{"compound": "PdCr2C2", "space_group": "Immm", "method": "GGA-PBE", "max. atomic spin moment m_s [μ_B]": 0.830}
{"compound": "YErV2O8", "space_group": "I-4", "system": "+3% equibiaxial strain in (001)", "method": "HSE", "max. atomic spin moment m_s [μ_B]": 2.958}
{"compound": "NiO", "space_group": "R-3m", "method": "HSE03", "max. atomic spin moment m_s [μ_B]": 1.662, "observed": "ordered moment 2 μB (rhombohedral, for Ni, neutron diffraction)"}
{"compound": "Na2NiVO4", "space_group": "Imma", "method": "PBE+U", "max. atomic spin moment m_s [μ_B]": 1.760}
{"compound": "MgCoO2", "space_group": "Pmn21", "method": "GGA-PBE", "max. atomic spin moment m_s [μ_B]": 2.584}
{"compound": "Na2Mn2AsSb", "space_group": "P4mm", "system": "-2.25% (001) biaxial strain, out-of-plane dimension fixed", "method": "LDA", "max. atomic spin moment m_s [μ_B]": 3.780}
{"compound": "cobaltous bromide (CoBr2)", "system": "2D sheet", "method": "GGA-PBEsol", "max. atomic spin moment m_s [μ_B]": 2.362}
{"compound": "FeNO4", "space_group": "Cmcm", "method": "r²SCAN", "max. atomic spin moment m_s [μ_B]": 4.110}
{"compound": "Sr2TiMnO6", "space_group": "Fm-3m", "system": "+2.4% equibiaxial strain in (001)", "method": "GGA-PBE", "max. atomic spin moment m_s [μ_B]": 2.292}
{"compound": "KNb2VO7", "space_group": "Pmc21", "method": "PBE+U", "max. atomic spin moment m_s [μ_B]": 1.940}
{"compound": "BaNi4Sb6", "space_group": "C2/c", "method": "GGA-PBE", "max. atomic spin moment m_s [μ_B]": 0.000}
{"compound": "Li4Ag2V3F18", "space_group": "C2/m", "method": "r²SCAN", "max. atomic spin moment m_s [μ_B]": 0.990}
{"compound": "GdRhAg12", "space_group": "Fm-3c", "method": "PBE+U", "max. atomic spin moment m_s [μ_B]": 6.980}
{"compound": "V4AlTe8", "space_group": "F-43m", "system": "same cell size and shape as Nb4AlTe8", "method": "r²SCAN", "max. atomic spin moment m_s [μ_B]": 1.989}
{"compound": "EuInAlO4", "space_group": "C2", "method": "PBE+U", "max. atomic spin moment m_s [μ_B]": 6.740}
{"compound": "BaCuB2O5", "space_group": "C2", "system": "+4.5% biaxial strain in the (001) plane", "method": "PBE+D3", "max. atomic spin moment m_s [μ_B]": 0.696}
{"compound": "CdMnSSe", "space_group": "Cm", "system": "under +3.6% shear between [010] and [001]", "method": "GGA-PBEsol", "max. atomic spin moment m_s [μ_B]": 4.100, "total energy per atom referenced to zero strain [meV per atom]": 1.207, "shear stress [GPa]": 0.447}
{"compound": "CdMg2CoO4", "space_group": "Pm", "method": "r²SCAN", "max. atomic spin moment m_s [μ_B]": 2.624}
{"compound": "Hg2NiF6", "space_group": "P42/mnm", "method": "PBE+U", "max. atomic spin moment m_s [μ_B]": 1.840}
{"compound": "KMgNiO6I", "space_group": "P312", "method": "mBJ", "max. atomic spin moment m_s [μ_B]": 1.805}
{"compound": "rhodochrosite (MnCO3)", "space_group": "R-3c", "method": "r²SCAN", "max. atomic spin moment m_s [μ_B]": 4.590, "observed": "ordered moment 5 μB (calcite, for Mn)"}
{"compound": "TiNbO4", "space_group": "Pca21", "system": "-1.2% equibiaxial strain in (100)", "method": "GGA-PBEsol", "max. atomic spin moment m_s [μ_B]": 0.364}
{"compound": "LaTiAl2O6", "space_group": "I-42m", "system": "at 1.5 gigapascals", "method": "r²SCAN", "max. atomic spin moment m_s [μ_B]": 0.744}
{"compound": "Rb2MnTe2", "space_group": "Ibam", "system": "-0.75% equibiaxial strain in (001)", "method": "PBEsol+U", "max. atomic spin moment m_s [μ_B]": 4.499}
{"compound": "CdCl2-type cobaltous chloride", "system": "uniaxial strain ε = +0.8% along [11-20]", "method": "rVV10", "max. atomic spin moment m_s [μ_B]": 2.505, "total energy per atom referenced to zero strain [meV per atom]": 0.225, "uniaxial tensile stress (negative in compression) [GPa]": 0.427, "observed": "unstrained CoCl2 (rhombohedral, R-3m): ordered moment 3.1 μB (for Co, neutron diffraction)"}
{"compound": "CsRb2V2F9", "space_group": "P63/mmc", "method": "r²SCAN", "max. atomic spin moment m_s [μ_B]": 1.870}
{"compound": "Rb4Cd3MnF12", "space_group": "R-3m", "method": "r²SCAN", "max. atomic spin moment m_s [μ_B]": 4.610}
{"compound": "MnCo3B4O12", "space_group": "R-3", "method": "PBE+U", "max. atomic spin moment m_s [μ_B]": 3.300}
{"compound": "EuTlHfF7", "space_group": "Cmcm", "method": "PBE+U", "max. atomic spin moment m_s [μ_B]": 6.740}
{"compound": "Rb2Fe2Ta4O13", "space_group": "C2/m", "method": "PBE+U", "max. atomic spin moment m_s [μ_B]": 3.740}
{"compound": "Ca2Fe2O5", "space_group": "Cc", "method": "PBE+U", "max. atomic spin moment m_s [μ_B]": 4.210, "observed": "Ca2Fe2O5 (Pnma): ordered moment 4.5 μB (for Fe, 4.2 K)"}
{"compound": "caesium nickel chloride (CsNiCl3)", "space_group": "P63/mmc", "system": "uniaxial strain ε = -1.2% along [0001]", "method": "r2SCANh", "max. atomic spin moment m_s [μ_B]": 1.633, "observed": "unstrained CsNiCl3 (P63/mmc): ordered moment 1.05 μB (for Ni, extrapolated to 0 K)"}